First-principles data

Task: estimate the r2SCAN0 result for In2HgTe4 (I-42m, #121).
Answer: heat of formation -0.51 eV atom⁻¹

Q: What does HSE06 give for Cs2HfF6 (P-3m1)?
A: The heat of formation is -3.58 eV atom⁻¹.

Task: estimate the BLYP result for CeB6 (Pm-3m, #221).
Answer: spin moment per Ce atom 0.86 Bohr magnetons
Measurements on CeB6 (Pm-3m) find an ordered moment of 0.7 μB (CaB6 type, for Ce, 1.3 K).

Q: What does r2SCANh give for chalcopyrite GaCuSe2?
A: The θ_Debye is 289 K.
Experimentally, GaCuSe2 (I-42d) has a Debye temperature of 275 K (chalcopyrite).

Task: estimate the revPBE+D3 result for Lu5In3 (P63/mcm).
Answer: V/N 26.1 Å3/atom

Q: What does MS2 give for In4P6S18 (P2_1/c, #14)?
A: The a-axis lattice constant is 7.235 angstrom, the b-axis lattice constant is 10.587 angstrom, the cell parameter along the c axis is 18.364 angstrom and the interaxial angle β is 106.35 deg.

Task: estimate the OFR2 result for Ni2P (P-62m, #189).
Answer: a-axis lattice constant 5.816 angstrom and cell parameter along the c axis 3.341 angstrom
Measurements on it find a = 5.853 Å (Fe2P type, XRD).

Q: What does rVV10 give for MoBr3 (Pmmn)?
A: The heat of formation is -0.56 eV atom⁻¹.
When MoBr3 (phase not stated) is measured, the formation enthalpy is -283.7 kJ/mol, or -0.7351 eV/atom (298.15 K, equilibrium measurements).

Q: What does r2SCAN0 give for B1 CrN?
A: The heat of formation is -0.99 eV atom⁻¹.
Experiment gives it a formation enthalpy of -117 kJ/mol, or -0.608 eV/atom (298 K, Kubaschewski thermochemical tables).

Task: estimate the r2SCANh result for reedmergnerite (NaSi3BO8).
Answer: elastic stiffness constant C33 120 GPa, elastic stiffness constant C44 61.2 GPa and elastic stiffness constant C66 40.3 GPa

Task: estimate the r2SCAN+D4 result for HgCl2 (Pnma, #62).
Answer: V/N 27.2 Å3/atom
Experimentally, it has a volume of 27.37 Å³/atom (diffraction).

Q: What does G0W0 and the Bethe-Salpeter equation, for the lowest exciton, which may be dark or indirect give for YCsTe3O8 (R-3, #148) (single point on the r2SCAN geometry)?
A: The theoretical E_g^opt is 4.55 eV.

Q: What does PBE give for SrHI3O9 (P2_1/c, #14)?
A: The a-axis lattice constant is 7.231 angstrom, the b-axis lattice constant is 16.593 angstrom, the cell parameter along the c axis is 7.533 angstrom and the interaxial angle β is 92.26 deg.

Q: What does AM05 give for monoclinic ThC2?
A: The a-axis lattice constant is 6.662 angstrom, the b-axis lattice constant is 4.218 angstrom, the cell parameter along the c axis is 6.634 angstrom and the interaxial angle β is 103.70 deg.
As measured, it has a = 6.691, b = 4.231, c = 6.744 Å (monoclinic C2/c, powder, on the paper's own axes).

Task: estimate the OFR2 result for rocksalt SrTe (Fm-3m, #225).
Answer: bulk elastic modulus 37 GPa
When it is measured, the bulk modulus is 40 GPa.

Q: What does LAK give for matlockite-type BaClF?
A: The theoretical lowest direct bandgap is 6.01 eV.

Task: estimate the HSE06 result for KSbSe2 (P-1) (on the r2SCAN+rVV10 structure).
Answer: theoretical bandgap 2.09 eV

Q: What does optB86b-vdW give for CuCs2Cl4 (Pnma, #62)?
A: The a-axis lattice constant is 9.707 angstrom, the b-axis lattice constant is 7.495 angstrom and the cell parameter along the c axis is 12.215 angstrom.
When it is measured, a = 9.719, b = 7.658, c = 12.358 Å (diffraction, on the paper's own axes).

Q: What does PBE give for Nb2K3AsSe11 (Cc, #9)?
A: The V/N is 29.9 Å3/atom.
When it is measured, the volume is 27.76 Å³/atom (diffraction).

Task: estimate the HSE06 result for scheelite GdLiF4 (structure relaxed with r2SCAN+D3) (remark: on the structure from r²SCAN+D3).
Answer: electronic part of the relative permittivity (ε_el) 2.24

Q: What does r2SCAN give for Cs2CO3 (P2_1/c, #14)?
A: The heat of formation is -1.88 eV atom⁻¹.
Experiment gives it a formation enthalpy of -271.88 kcal/mol (298 K).

Q: What does optB88-vdW give for H4B2O4 (P2_1/c, #14)?
A: The theoretical lowest direct bandgap is 4.72 eV.

Task: estimate the r2SCAN result for cubic Na2S.
Answer: isotropic shear modulus 19.7 GPa, tensile modulus (isotropic) 48.7 GPa, isotropic Poisson ratio ν 0.236, elastic stiffness constant C11 57.9 GPa, elastic stiffness constant C12 17.2 GPa and elastic stiffness constant C13 17.2 GPa
As measured, it has a C11 of 81.4 GPa (antifluorite) and a C12 of 33.4 GPa (antifluorite).

Task: estimate the r2SCAN+D4 result for ZrB12 (Fm-3m, #225).
Answer: isotropic shear modulus 220 GPa, tensile modulus (isotropic) 506 GPa, isotropic Poisson ratio ν 0.152, elastic stiffness constant C11 456 GPa, elastic stiffness constant C12 136 GPa and elastic stiffness constant C13 136 GPa
Experimentally, it has a C11 of 443 GPa (low-temperature measurement) and a C12 of 129 GPa (low-temperature measurement).